Computed values

Crystal	Symmetry	Case	Theory	Remark	Result	lab value
Ca3AuAl3Ge2	P31m	neutral Ge-on-Al antisite, 27-atom cell	r2SCAN+SOC	-	D(E) averaged from about 0.4 eV below to about 0.4 eV above E_F 0.212 states/eV per atom	-
NbRu2Al	Fm-3m	Cr substituting for Al, 1 in 8	DFT-HSE06	-	ΔE_sub 3.21 eV	-
CaIrSn	P31m	Vac_Sn (q = 0) defect, 27-atom cell, from the pure elements	AM05	doubtful: it includes the strain energy of another functional's geometry	E_f 2.75 eV	-
MgZnO2	Pmma	(100) surface, 10.6 Å film	GW (G0W0 from r2SCAN)	-	calculated direct band gap 5.013 eV	MgZnO2 (alloy, P63mc): band gap = 4.5 eV (film)
TaPtSe2Te2	P-3m1	As substituting for Se, 1 in 8	BEEF-vdW	-	ΔE_sub 0.39 eV	-
ordered Hf0.5Ti0.5Cr2	F-43m	-	DFT (LDA)	-	D(E) averaged from about 0.4 eV below to about 0.4 eV above E_F 0.747 states/eV per atom	-
VPO5	-	neutral V vacancy in a sheet, 28-atom cell	DFT-HSE06	-	calculated largest gap near E_F 1.755 eV; calculated occupied-unoccupied gap 1.755 eV; net spin magnetic moment per cell 1 μ_B; maximum atom-resolved spin moment 0.385 μ_B	-
tetragonal SrCuO2	-	W_Cu defect, 1 in 8	DFT-HSE06	-	D(E) averaged from about 0.4 eV below to about 0.4 eV above E_F 0.135 states/eV per atom	-
2H delafossite AgAlO2	-	-	DD-RSH-CAM	-	calculated largest gap near E_F 3.617 eV; calculated occupied-unoccupied gap 3.617 eV	AgAlO2 (Pna21): optical gap = 2.8 eV (give or take 0.1, at an unstated temperature, by diffuse reflectance, on a powder)
Hf3TiN	Amm2	-	DFT-HSE06	-	D(E) averaged from about 0.4 eV below to about 0.4 eV above E_F 0.387 states/eV per atom	-
ordered ZrIn0.5Al0.5(100) surface	I4/mmm	6.5 Å film	DFT-HSE06	-	work function Φ 3.86 eV	-
Tl2HgSe2(010) surface	Pbam	5.7 Å film	DFT-r2SCAN	-	EA 3.58 eV	-
CdHg2S3(010) surface	Cc	6.2 Å film	DFT-HSE06	-	surface energy σ 0.33 J m⁻²	-
PbMn2Br6	C2/m	sheet, 1 layer	DFT (LDA)	-	ionization potential 6.23 eV	-
Mg6Si2N	Fm-3m	Co substituting for Mg, 1 in 48	DFT-PBEsol	-	ΔE_sub 1.17 eV	-
Co2PtPd	P4/nmm	(100) surface, 6.6 Å film	DFT-r2SCAN	-	work function Φ 4.68 eV	-